Computed values

Crystal; Space group; lab value; Theory; Remark; Result
Mg6S2Se3Te; Pm; -; DFT (r2SCAN); -; "D_calc 3.055 g cm⁻³; nearest-neighbor distance averaged over all atoms 2.517 Å; length of lattice vector a 7.256 Å; b-axis length 4.192 Å; cell parameter along the c axis 10.27 Å; β angle of the conventional unit cell 90.21 degrees"
WMo3Te7S; Pm; -; PBE+D3(BJ); -; "D_calc 8.204 g cm⁻³; nearest-neighbor distance averaged over all atoms 2.675 Å; length of lattice vector a 6.197 Å; b-axis length 3.421 Å; cell parameter along the c axis 13.35 Å; β angle of the conventional unit cell 92.12 degrees"
trigonal lithium metaniobate; -; density = 4.644 g/cm³ (trigonal, 293 K), a = 5.148, c = 13.848 Å (powder XRD); DFT-PBEsol; -; "D_calc 4.673 g cm⁻³; nearest-neighbor distance averaged over all atoms 1.917 Å; length of lattice vector a 5.133 Å; cell parameter along the c axis 13.81 Å; mean Nb–neighbor distance (6 nearest neighbors) 1.997 Å"
Cd3ZnTe2Se2; Amm2; -; DFT (r2SCAN); -; "D_calc 5.587 g cm⁻³; nearest-neighbor distance averaged over all atoms 2.630 Å; length of lattice vector a 4.395 Å; b-axis length 8.864 Å; cell parameter along the c axis 12.45 Å; mean Te–neighbor distance (4 nearest neighbors) 2.765 Å"
Tl2AlInSe4; I-42m; -; DFT-PBEsol; -; "D_calc 6.881 g cm⁻³; nearest-neighbor distance averaged over all atoms 2.667 Å; length of lattice vector a 7.976 Å; cell parameter along the c axis 6.573 Å; mean In–neighbor distance (4 nearest neighbors) 2.607 Å; mean Al–neighbor distance (4 nearest neighbors) 2.432 Å"
HfTiZr2Nb2N6; Amm2; -; DFT-PBEsol; -; "D_calc 8.612 g cm⁻³; nearest-neighbor distance averaged over all atoms 2.179 Å; length of lattice vector a 4.435 Å; b-axis length 4.434 Å; cell parameter along the c axis 13.31 Å; mean Hf–neighbor distance (6 nearest neighbors) 2.209 Å"
K4Sn5Si7P12; Pm; -; DFT-PBE; -; "D_calc 3.024 g cm⁻³; nearest-neighbor distance averaged over all atoms 2.488 Å; length of lattice vector a 9.926 Å; b-axis length 3.730 Å; cell parameter along the c axis 19.55 Å; β angle of the conventional unit cell 90.02 degrees"
Rb3KSe2Br12; P-4m2; -; DFT-PBE; -; "D_calc 3.708 g cm⁻³; nearest-neighbor distance averaged over all atoms 2.873 Å; length of lattice vector a 7.653 Å; cell parameter along the c axis 10.80 Å; mean K–neighbor distance (12 nearest neighbors) 3.807 Å; mean Rb–neighbor distance (12 nearest neighbors) 3.831 Å"
Be2CdZnSe4; Cm; -; DFT-PBEsol; -; "D_calc 5.150 g cm⁻³; nearest-neighbor distance averaged over all atoms 2.298 Å; length of lattice vector a 12.80 Å; b-axis length 3.841 Å; cell parameter along the c axis 6.800 Å; β angle of the conventional unit cell 99.22 degrees"
Sr4Ti2NbSnO12; I4/mmm; -; DFT-PBE; -; "D_calc 5.430 g cm⁻³; nearest-neighbor distance averaged over all atoms 2.161 Å; length of lattice vector a 8.031 Å; cell parameter along the c axis 8.059 Å; mean Sn–neighbor distance (6 nearest neighbors) 2.045 Å; mean Nb–neighbor distance (6 nearest neighbors) 1.997 Å"
In3Al2GaP3As3; P31m; -; DFT-PBE; -; "D_calc 4.362 g cm⁻³; nearest-neighbor distance averaged over all atoms 2.501 Å; length of lattice vector a 7.120 Å; cell parameter along the c axis 6.814 Å; mean Ga–neighbor distance (4 nearest neighbors) 2.485 Å; mean Al–neighbor distance (4 nearest neighbors) 2.470 Å"
MoWCSi; P31m; -; DFT-PBEsol; -; "D_calc 10.75 g cm⁻³; nearest-neighbor distance averaged over all atoms 2.280 Å; length of lattice vector a 5.128 Å; cell parameter along the c axis 6.511 Å; mean Mo–neighbor distance (3 nearest neighbors) 2.208 Å; mean W–neighbor distance (3 nearest neighbors) 2.196 Å"
Mn3Pd3SiGe2; P-62m; -; DFT (LDA); -; "D_calc 8.873 g cm⁻³; nearest-neighbor distance averaged over all atoms 2.460 Å; length of lattice vector a 6.469 Å; cell parameter along the c axis 3.395 Å; mean Ge–neighbor distance (9 nearest neighbors) 2.549 Å; mean Si–neighbor distance (9 nearest neighbors) 2.449 Å"
HfZr2SnO8; P-42m; -; DFT-PBE; -; "D_calc 7.375 g cm⁻³; nearest-neighbor distance averaged over all atoms 2.075 Å; length of lattice vector a 5.157 Å; cell parameter along the c axis 5.145 Å; mean Zr–neighbor distance (4 nearest neighbors) 2.147 Å; mean Sn–neighbor distance (4 nearest neighbors) 1.994 Å"
HfTeSe; P3m1; -; PBE+D3(BJ); -; "D_calc 8.052 g cm⁻³; nearest-neighbor distance averaged over all atoms 2.732 Å; mean Se–neighbor distance (3 nearest neighbors) 2.659 Å; mean Te–neighbor distance (3 nearest neighbors) 2.880 Å"
Na4GeO3; Cc; -; DFT-PBEsol; -; "D_calc 2.885 g cm⁻³; nearest-neighbor distance averaged over all atoms 2.073 Å; length of lattice vector a 5.646 Å; b-axis length 16.09 Å; cell parameter along the c axis 5.749 Å; β angle of the conventional unit cell 110.4 degrees"
tin(IV) oxide (SnO2); P3_121; SnO2 (P42/mnm): density = 7 g/cm³ (288 to 298 K); DFT-PBE; -; "D_calc 4.550 g cm⁻³; nearest-neighbor distance averaged over all atoms 1.971 Å; length of lattice vector a 5.464 Å; cell parameter along the c axis 6.382 Å; mean Sn–neighbor distance (4 nearest neighbors) 1.975 Å"
CsKAg4Cl4IBr; Pm; -; DFT-PBEsol; -; "D_calc 4.362 g cm⁻³; nearest-neighbor distance averaged over all atoms 2.719 Å; length of lattice vector a 7.438 Å; b-axis length 5.682 Å; cell parameter along the c axis 9.107 Å; β angle of the conventional unit cell 109.6 degrees"
SeS11; C2; -; PBE+D3(BJ); -; "D_calc 2.498 g cm⁻³; nearest-neighbor distance averaged over all atoms 2.088 Å; cell parameter along the c axis 4.459 Å; β angle of the conventional unit cell 90.28 degrees; mean Se–neighbor distance (2 nearest neighbors) 2.238 Å; mean S–neighbor distance (2 nearest neighbors) 2.094 Å"
LiSi2N3; Cmc2_1; a = 9.213, b = 5.298, c = 4.78 Å (293 K, powder XRD, on the paper's own axes); DFT-PBEsol; -; "D_calc 2.997 g cm⁻³; nearest-neighbor distance averaged over all atoms 1.771 Å; length of lattice vector a 9.223 Å; b-axis length 5.288 Å; cell parameter along the c axis 4.778 Å; mean Li–neighbor distance (5 nearest neighbors) 2.252 Å"
Ta4HfNbC6; Cmmm; -; DFT-PBE; -; "D_calc 12.93 g cm⁻³; nearest-neighbor distance averaged over all atoms 2.239 Å; length of lattice vector a 4.505 Å; b-axis length 13.50 Å; cell parameter along the c axis 4.508 Å; mean Nb–neighbor distance (6 nearest neighbors) 2.258 Å"
K4MgNi3F12; Im-3m; -; DFT (r2SCAN); not the ground state; "D_calc 3.804 g cm⁻³; nearest-neighbor distance averaged over all atoms 2.158 Å; length of lattice vector a 7.992 Å; mean Ni–neighbor distance (6 nearest neighbors) 2.003 Å; mean Mg–neighbor distance (6 nearest neighbors) 1.983 Å"
Al4Ga2NP2As3; Cm; -; DFT (r2SCAN); -; "D_calc 3.845 g cm⁻³; nearest-neighbor distance averaged over all atoms 2.234 Å; length of lattice vector a 14.15 Å; b-axis length 3.839 Å; cell parameter along the c axis 9.058 Å; β angle of the conventional unit cell 105.9 degrees"
Zr3NbN4; Pm-3m; -; DFT-PBE; -; "D_calc 7.449 g cm⁻³; nearest-neighbor distance averaged over all atoms 2.275 Å; length of lattice vector a 4.550 Å; mean Zr–neighbor distance (6 nearest neighbors) 2.275 Å; mean Nb–neighbor distance (6 nearest neighbors) 2.275 Å"